Calculated properties

crystal, symmetry, case, functional, remark, result, experiment
La3YO6(111) surface, "Ia-3, no. 206", against: InP, "band alignment (HSE06, as a correction to r2SCAN)", -, HSE06 conduction band offset relative to InP 2.82 eV; HSE06 valence band offset (hole barrier) from InP 0.38 eV; limiting energy barrier from InP at the lowest-energy facet with the HSE06 hybrid functional 0.38 eV, -
Co47Ga16Bi, "Fmm2, no. 42", -, r²SCAN, -, mass per unit volume 9.08 g/cc; energy relative to competing phases 51 meV/atom; cohesive energy 4.26 eV atom⁻¹; electronic DOS g(EF) 0.59 per eV per atom, -
AgAu4Sn(13-1) surface, "C2/m, no. 12", slab: large, "BEEF-vdW, on RPBE's structures", -, ΔE_COOH* (BEEF-vdW) 0.04 eV; ΔE_HCOO* (BEEF-vdW) -0.56 eV; COOH adsorption energy minus HCOO adsorption energy using the BEEF-vdW functional 0.598 eV, -
NiAs-type PtSb, P63/mmc, -, r2SCAN+rVV10, -, total magnetic moment per atom 0.0 μB per atom, -
SrMgPt, "Pnma, no. 62", -, r²SCAN, -, shear modulus G 27 GPa; Young's modulus 70 GPa, -
MgSbF5, "P2_1/c, no. 14", -, HSE06, -, total magnetic moment per atom 0.0 μB per atom, -
Y3Te2, R-3m, -, r²SCAN, -, total magnetic moment per atom 0.1 μB per atom, -
Ti5C4O(10-17) surface, "R-3m, no. 166", -, r²SCAN, -, specific surface energy 1.8 J m-2, -
Fe2TiAl, "Fm-3m, no. 225", -, r²SCAN, -, maximum local magnetic moment 0.79 μB; magnetization 0.23 T; modulus of the electron spin polarization P(EF) 93 %; E(lowest non-FM order) − E(FM) 26 meV per magnetic atom, Fe2TiAl (phase not stated): saturation moment per atom 0.0275 μB (4.2 K)
calcium stannate (CaSnO3), "R-3, no. 148", -, DD-r2SCANH with spin-orbit coupling, -, calculated band gap 6.2 eV, "band gap 4.4 eV (powder, optical absorption)"
Sc2OsSi, P4/mmm, no spin, r2SCAN+rVV10, -, volume per atom 17 Å³ per atom, -
TlPdSe, C2/m, -, r²SCAN, -, mass per unit volume 8.57 g/cc; energy relative to competing phases 22 meV/atom; cohesive energy 3.30 eV atom⁻¹; electronic DOS g(EF) 0.07 per eV per atom, -
In4SiS4, "Pa-3, no. 205", -, r²SCAN, -, energy separation to the next conduction band at the CBM 0.79 eV; minimum energy spacing between the highest and second-highest valence bands near the band edge 0.00 eV; hole effective mass in the lightest direction 1.36 mₑ; largest principal effective mass of holes 1.36 mₑ; depth of the highest opposite-spin valence state below the valence band maximum 0.00 eV; energy separation to the next band at the valence band maximum 0.00 eV, -
Hf3ZrC4, "Pm-3m, no. 221", -, PBEsol, -, bulk modulus B0 246 GPa, -
SrPdSn3, "I4mm, no. 107", -, r²SCAN, -, shear modulus G 20 GPa; Young's modulus 54 GPa, -
Sc5Si4, "P4_12_12, no. 92", -, r²SCAN, -, volume per atom 19 Å³ per atom, -
Y3Pd5, "P-62m, no. 189", -, r2SCAN+rVV10, -, total magnetic moment per atom 0.0 μB per atom, -
Ti4Rh3, I4/mmm, (107) surface, r²SCAN, -, specific surface energy 1.9 J m-2, -
Ni2GeO4, Fd-3m, (100) surface, r²SCAN, with the H2O and NH3 split, E_ads(H2O) − E_ads(NH3) on a metal or metalloid ion -0.26 eV, -
Ta3O6N, "Cm, no. 8", -, r2SCAN+rVV10, -, energy relative to competing phases 44 meV/atom; cohesive energy 7.47 eV atom⁻¹, -
AgInCr4S8 thiospinel, -, -, r²SCAN, -, enthalpy of formation -1.0 eV atom⁻¹, -
orthorhombic lead zirconate, -, point defect Ag_{i}, r²SCAN, -, effective volume of one added silver atom 31.6 Å^3; change in the cell's net magnetic moment due to a single silver interstitial 0.00 μB, -
Ba7W16AsO48, "P1, no. 1", -, r2SCAN+U, the magnetic order is undecided, total magnetic moment per atom 0.2 μB per atom, -
ScRh3Sb, "I4mm, no. 107", -, r²SCAN, -, volume per atom 18 Å³ per atom, -
Hg8Se7S, "F-43m, no. 216", -, r²SCAN, -, enthalpy of formation -0.2 eV atom⁻¹, -
Mg4OF6, P42/nmc, -, r²SCAN, -, mass per unit volume 3.34 g/cc; energy relative to competing phases 86 meV/atom; cohesive energy 4.95 eV atom⁻¹, -
MgSb2O4, "P4_2/mbc, no. 135", -, "a hybrid's calculation of manganese's light (HSE06 ΔSCF on r2SCAN+U's structure, scaled to measurement)", -, Mn²⁺ emission energy 1.616 eV, -
niobium (Nb), "Im-3m, no. 229", -, r²SCAN, -, mass per unit volume 8.57 g/cc; cohesive energy 6.43 eV atom⁻¹; electronic DOS g(EF) 1.418 per eV per atom, "density 8.569 g/cm³ (293 K), cohesive energy 7.47 eV per atom (sublimation energy)"
Sr3Pd2As3, Cmcm, (001) surface, the study of adsorption in the RPA (on RPBE's orbitals and structures), -, random-phase approximation (RPA) energy of atop-bound H minus that at its lowest-energy alternative site 0.00 eV, -
MgZn2As2, "P-3m1, no. 164", -, HSE06, -, calculated band gap 0.7 eV, -
lithium ditungstate (Li2W2O7), "P-1, no. 2", -, HSE06, -, calculated band gap 5.2 eV, "band gap 4.03 eV (powder, UV-Vis diffuse reflectance)"
Ga16Al16As31N, Fmm2, -, r2SCANh, -, total magnetic moment per atom 0.0 μB per atom, -